Crystal  Space group  Functional  Remark  Formation energy per atom [eV/atom]  lab value
Al4CO4  Cmc21, No. 36  r²SCAN  -  -2.52  formation enthalpy -2303 kJ/mol (powder, 298.15 K, vapour pressure measurements)
SrCuZnGa  R3m  PET-OMat-S (machine-learned potential)  -  -0.25  -
BaMgZn2Al2  P-3m1, No. 164  MS2  doubtful: it includes the strain energy of another functional's geometry  -0.17  -
CsRbSrTe2O8  R3m  DFT-LDA  doubtful: it includes the strain energy of another functional's geometry  -1.80  -
Ta2V4AsP5  Cm  DFT-LDA  doubtful: it includes the strain energy of another functional's geometry  -0.88  -
Sr2SiF8  C2/m  HSE  doubtful: it includes the strain energy of another functional's geometry  -3.76  -
Ba2ZnAl  P4/mmm  r²SCAN  -  -0.11  -
Sr3InO  Pm-3m  r²SCAN  -  -1.47  -
BeCa3O4  I-42m, No. 121  GGA-PBEsol  -  -2.69  -
ordered Ge0.75Sn0.25S0.75Se0.25  R3m, No. 160  DFT-LDA  doubtful: it includes the strain energy of another functional's geometry  -0.34  -
InGa2Al2As5  Imm2  PET-OMAD-S (machine-learned potential)  -  -0.33  -
ordered RhBiSe0.5S0.5  P21, No. 4  PET-OMat-S+D3(BJ) (machine-learned potential)  -  -0.45  -
La4Au3Ge  Pmm2, No. 25  optB88-vdW  doubtful: it includes the strain energy of another functional's geometry  -0.80  -
Ga3TeSe2  Cm  HSE06+D3(BJ)  -  -0.56  -
RbCs2TeF  P4/mmm  r²SCAN  -  -1.92  -
CrFe2ScN  P4/mmm  optB88-vdW  doubtful: it includes the strain energy of another functional's geometry  -0.33  -
Ca2AuZn3  R-3m, No. 166  DFT-LDA  -  -0.44  -
NiYSe  Amm2, No. 38  DFT-LDA  -  -1.14  -
ScHfIrAg  F-43m, No. 216  GGA-PBEsol  -  -0.55  -
Ag2MnZrSe4  Fmm2, No. 42  PET-OMat-S+D3(BJ) (machine-learned potential)  -  -0.51  -
Cu2ZnSiS3Se  Cm, No. 8  r²SCAN  -  -0.64  -
Cu3Ni  I4/mmm  GGA-PBEsol  -  0.01  -
ordered HfSi0.75Ge0.25  Pmm2, No. 25  r²SCAN  -  -0.51  -
BaAg3Ge  I4mm  r²SCAN  -  -0.25  -
TiBC  P63/mmc  r²SCAN+D3(BJ)-ATM  -  -0.61  -
MoRu3Al2  Cmmm, No. 65  r²SCAN  -  -0.53  -
KNaC2  Pmmn  PET-OMat-S (machine-learned potential)  -  0.16  -
ordered CdS0.2Se0.4Te0.4  I4mm, No. 107  HSE  doubtful: it includes the strain energy of another functional's geometry  -0.49  -
HfPtPdZn  I-4m2  optB88-vdW  -  -0.86  -
Ti2V2CN  Imm2, No. 44  MACE-MPA-0 (machine-learned potential)  -  -0.83  -
AgCd2GaS4  I-42m  r²SCAN  -  -0.74  -
Sc6Se5S  P-62m  HSE  -  -1.80  -